DFT results

[GFN1-xTB (tight binding)] cubic GaAs: empirically predicted hardness H_V = 4.475 GPa, v_L (polycrystal) = 4.377 km/s, polycrystalline transverse sound velocity = 2.438 km/s, Debye temperature derived from elastic moduli = 279.9 K [experiment: microindentation hardness = 721 kgf/mm², longitudinal speed of sound = 5.09 km/s (298 K), transverse speed of sound = 3.35 km/s (300 K), Debye temperature = 363 K (single crystal, 300 K, calorimetric)]
[GFN1-xTB (tight binding)] diamond-cubic Ge [Fd-3m]: empirically predicted hardness H_V = 5.046 GPa, v_L (polycrystal) = 4.801 km/s, polycrystalline transverse sound velocity = 2.599 km/s, Debye temperature derived from elastic moduli = 297.8 K [experiment: microindentation hardness = 7.8 GPa, longitudinal speed of sound = 5.41 km/s, transverse speed of sound = 3.207 km/s (cubic, 0 K), Debye temperature = 374 K (pure)]
[SCC-DFTB (tight binding)] Si [#206]: empirically predicted hardness H_V = 8.386 GPa, v_L (polycrystal) = 8.327 km/s, polycrystalline transverse sound velocity = 4.696 km/s, Debye temperature derived from elastic moduli = 587.9 K [experiment: Debye temperature = 517 K (polycrystal, calorimetric, low-temperature heat capacity); Si (Fd-3m): longitudinal speed of sound = 9050 m/s, or 9.05 km/s (average value); Si (cubic, Fd-3m): Knoop hardness = 1150 kgf/mm² (298 K), transverse speed of sound = 5.3 km/s]